DFT results

With r²SCAN+rVV10, we obtain for Na2Au3Bi5 [Cmc21] a heat of formation of -0.13 eV per atom.
With DFT (r2SCAN), we obtain for Ca2AgAl [Cmcm] a heat of formation of -0.26 eV per atom.
Calculations on PZT 80/20 [Cm] with hybrid DFT (HSE06) yield a heat of formation of -2.50 eV per atom.
With r²SCAN+rVV10, we obtain for Sc2HfN [Immm] a heat of formation of -1.04 eV per atom.
With r²SCANh, we obtain for InTi8Nb8Sb7O48 [P1] a heat of formation of -2.65 eV per atom.
Measurements on ZnCl2 (α, I-42d) find a formation enthalpy of -1.435 eV/atom (298 K). Calculations on α-zinc chloride (no spin) with r²SCAN+rVV10 yield a heat of formation of -1.42 eV per atom.
Calculations on AgHg2AlTe4 [I-42m] with DFT (r2SCAN) yield a heat of formation of -0.32 eV per atom.
Calculations on verneite (Na2Ca3Al2F14) with r²SCAN+rVV10 yield a heat of formation of -3.92 eV per atom.
With DFT (r2SCAN), we obtain for Hf3O3N2 [Cmcm] a heat of formation of -2.96 eV per atom.
Measurements on V3Si (Pm-3n) find a formation enthalpy of -150.62 kJ/mol, or -0.39028 eV/atom (298 K). With DFT (r2SCAN), we obtain for trivanadium silicide [P42/n] a heat of formation of -0.38 eV per atom.
Calculations on SiSeS [P21/c] with r²SCAN+rVV10 yield a heat of formation of -0.63 eV per atom.
With DFT (r2SCAN), we obtain for ScMn2Al5 [I4/mmm] a heat of formation of -0.39 eV per atom.
As measured, GdPd (Cmcm) has a formation enthalpy of -165 kJ/mol (by direct synthesis calorimetry). Calculations on GdPd [Cmcm] with DFT (r2SCAN) yield a heat of formation of -0.85 eV per atom.
With r²SCAN+rVV10, we obtain for Ag2GaAlO4 [P-3m1] a heat of formation of -1.84 eV per atom.
With DFT (r2SCAN), we obtain for Sc3NiGe2 [Pnma] a heat of formation of -0.84 eV per atom.
Calculations on Sr3NiPtO6 [R-3c] with DFT (r2SCAN) yield a heat of formation of -2.14 eV per atom.
With DFT (r2SCAN), we obtain for spinel magnesium gallate [Fd-3m] a heat of formation of -2.37 eV per atom.
Calculations on CaLaZnNbO6 [Pc] (no spin) with DFT (r2SCAN) yield a heat of formation of -3.03 eV per atom.
Calculations on SnGeTe3 [P-31m] with DFT (r2SCAN) yield a heat of formation of -0.16 eV per atom.
Calculations on Zr3TiSn4O12 [Pm] with DFT (r2SCAN) yield a heat of formation of -2.60 eV per atom.
Calculations on Hf36SnSi17C18 [P-6m2] with DFT (r2SCAN) yield a heat of formation of -0.84 eV per atom.
With DFT (r2SCAN), we obtain for KCr3S5 [C2/m] a heat of formation of -1.18 eV per atom.
Calculations on Cu2Ga2Se3S [C2] with DFT (r2SCAN) yield a heat of formation of -0.60 eV per atom.
Calculations on Cu3GaS4 [I-42m] with hybrid DFT (HSE06) yield a heat of formation of -0.41 eV per atom.
With hybrid DFT (HSE06), we obtain for Cs4U3Mo3O20 [P1] a heat of formation of -2.62 eV per atom.
With r²SCAN+U, we obtain for CoHF3 [Pnma] a heat of formation of -2.04 eV per atom.
With hybrid DFT (HSE06), we obtain for Ge2Ta2O7 [Cmc21] a heat of formation of -2.17 eV per atom.
Calculations on NiCu2 [P-3m1] with DFT (r2SCAN) yield a heat of formation of 0.02 eV per atom.
With hybrid DFT (HSE06), we obtain for RbTlSiS3 [C2/m] a heat of formation of -0.96 eV per atom.
Calculations on Nd2TeS2 [P-3m1] with HSE06+D3 yield a heat of formation of -2.19 eV per atom.
Calculations on Bi3InS6 [P21/m] with r²SCAN+rVV10 yield a heat of formation of -0.51 eV per atom.
With DFT (r2SCAN), we obtain for Ru15B24P [P3m1] a heat of formation of -0.23 eV per atom.